Computed values

Ni3PdSi8 (Pm-3m, cubic)
functional: r²SCAN
cell volume per atom: 13.8 Å³/atom

IrLi3O4 (Cmmm, orthorhombic)
functional: HISS
remark: not the ground state
computed VBM–CBM gap: 2.62 eV

monoclinic copper germanium sulphide, +0.8% uniaxial strain along [001]
functional: PBEsol
remark: without LO-TO splitting
top zone-centre optical mode: 387 cm^-1

As4BeHgSn2 (I-4, tetragonal)
functional: HSE06
computed lowest direct bandgap: 0.467 eV

As4Cu2Mg2Sr3 (P-3m1, trigonal)
functional: TASK
harmonic mean of the directional hole effective masses: 0.196 m_e

V2IrC (R3m), +0.5% uniaxial strain along [11-20]
functional: HSE06
remark: without LO-TO splitting
top zone-centre optical mode: 757 cm^-1

B2CaO6Si (R-3, rhombohedral), -1% biaxial strain in the (11-20) plane
functional: PBEsol
lowest ω_opt(Γ) (< 0 if imaginary): 194.7 cm^-1
direction-averaged optical dielectric constant: 3.197
directionally averaged long-wavelength refractive index: 1.788

Pb2Pt3SiTi3 (P3m1, trigonal)
functional: r²SCAN
lowest ω_opt(Γ) (< 0 if imaginary): 54.14 cm^-1
average lattice thermal conductivity at 300 K: 7.772 W/m·K
κ_lat ⊥ c at 300 K: 8.337 W/m·K
c-axis lattice thermal conductivity at 300 K: 6.642 W/m·K
orientation-averaged phonon thermal conductivity at 300 K for isotopically pure material: 7.818 W/m·K

ClF3PdRb2 (Amm2, orthorhombic), +2.25% shear strain between [001] and [010]
functional: r²SCAN
remark: without LO-TO splitting
top zone-centre optical mode: 507 cm^-1

GeNb2 (P4/nmm, tetragonal)
functional: rev-vdW-DF2
cell volume per atom: 17.1 Å³/atom

F6GaIn (R-3, rhombohedral)
functional: HLE17
remark: doubtful
harmonic mean of the directional hole effective masses: 8.197 m_e

ilmenite cobalt titanium trioxide
functional: PBEsol+SOC
computed VBM–CBM gap: 0.00 eV
expt.: band gap = 2.88 eV (powder, diffuse reflectance)